DFT results

Compound & Symmetry & System & Method & Result & observed \\
\hline
gallium aluminum telluride GaAlTe5 & I-4, tetragonal & - & r²SCAN+rVV10 & ρ_calc 5.50 g/cc; cohesive energy (E_coh) 3.09 eV per atom & - \\
potassium vanadium oxide KV2O5 & Cmme, orthorhombic & - & r²SCAN+U & E_f -2.4 eV per atom & - \\
sodium thallium iodide NaTlI2 & I4/mcm, tetragonal & - & r²SCAN+rVV10 & volume per atom 35 Å^3/atom & - \\
cesium rubidium potassium arsenide Cs2Rb3K4As3 & P-3m1, trigonal & - & r²SCAN+rVV10 & volume per atom 35 Å^3/atom & - \\
calcium cobalt vanadium oxide Ca2CoVO5 & Ima2, orthorhombic & - & r²SCAN+U & maximum local magnetic moment 2.44 Bohr magnetons; net magnetization 0.00 T; energy by which FM order is favored over the best competing order -28 meV per magnetic atom & - \\
iron technetium oxide FeTc3O12 & R-3c, rhombohedral & - & HSE06 & calculated E_g (direct) 3.90 eV & - \\
sodium iron oxide NaFe5O8 & P4332, cubic & - & r²SCAN+U & ρ_calc 4.73 g/cc; signed distance to the hull of all other phases (positive above) -1 meV atom⁻¹ & - \\
actinium nickel cobalt oxide Ac2NiCoO6 & P4/mmm, tetragonal & - & r2SCAN & magnetic moment per atom 0.3 μB per atom & - \\
barium zinc oxide Ba2ZnO3 & Cmcm, orthorhombic & - & r2SCAN & volume per atom 18 Å^3/atom & Ba2ZnO3 (C2/c): volume 17.36 Å³/atom (diffraction) \\
lithium iron vanadium oxide LiFe2VO6 & R3, rhombohedral & - & r²SCAN+U & ρ_calc 4.46 g/cc; signed distance to the hull of all other phases (positive above) 89 meV atom⁻¹ & - \\
Ni2O(CN2) & P-6m2 & - & r²SCAN+rVV10 & calculated energy gap 1.9 eV & - \\
Cs2CdIBr3 & P21/m & gap: HSE06 & the Bethe-Salpeter equation (on r²SCAN's bands) & BSE binding energy of the lowest singlet exciton 0.897 eV; first bright exciton energy above S_1 0.000 meV; E(first non-dark singlet) − E(S_1) 0.000 meV; first bright exciton's total oscillator strength 0.66 per nm³; oscillator strength of the first bright exciton along its strongest polarization direction 2.0 per nm³; exciton singlet–triplet splitting 306.6 meV & - \\